Task: estimate the PBE+D3 result for MnP-type nickel monosilicide in Pnma.
Answer: isotropic shear modulus 85.6 GPa, orientation-averaged Young's modulus 221 GPa, Poisson coefficient ν in the isotropic approximation 0.291, second-order elastic constant C11 286 GPa, second-order elastic constant C12 174 GPa and second-order elastic constant C13 90.0 GPa
Measurements on NiSi (Pnma) find a Young's modulus of 132 GPa (average in polycrystalline thin film).

Q: What does r2SCANh give for rock-salt barium monosulfide?
A: The static relative permittivity is 12.7.
As measured, it has a static permittivity of 11.3.

Task: estimate the BLYP result for K2Ce(PO4)2 in I4_1/amd.
Answer: atomic volume 17.0 Å3/atom
Experiment gives K2Ce(PO4)2 (I41/amd) a volume of 15.86 Å³/atom (diffraction).

Task: estimate the rev-vdW-DF2 result for LaRh in Cmcm.
Answer: formation enthalpy -0.73 eV per atom
Experiment gives it a formation enthalpy of -113 kJ/mol (298 K, high temperature calorimetry).

Task: estimate the HSEsol result for BaFeF4 in Cmc2_1.
Answer: atomic volume 14.8 Å3/atom
As measured, it has a volume of 15.33 Å³/atom (diffraction).

Q: What does RPBE give for lanthanum hexaboride in Pm-3m?
A: The isotropic shear modulus is 124 GPa, the orientation-averaged Young's modulus is 298 GPa, the Poisson coefficient ν in the isotropic approximation is 0.203, the second-order elastic constant C11 is 454 GPa, the second-order elastic constant C12 is 23.4 GPa and the second-order elastic constant C13 is 23.4 GPa.
Experiment gives it a Young's modulus of 400 GPa, a Poisson's ratio of 0.2, a C11 of 474 GPa (single crystal, 200 K, ultrasonic) and a C12 of 18 GPa (single crystal, 200 K, ultrasonic).

Q: What does PBE0 give for barium zinc oxysulfide in Cmcm (geometry: r2SCAN)?
A: The theoretical Eg (direct) is 4.39 eV.

Task: estimate the PBEsol+DMFT at 600 K, paramagnetic result for TiOBr in Pmmn (on the r2SCAN+U+rVV10 structure).
Answer: theoretical VBM–CBM gap 0.60 eV
Measurements on TiOBr (Pmmn) find a band gap of 1.65 eV.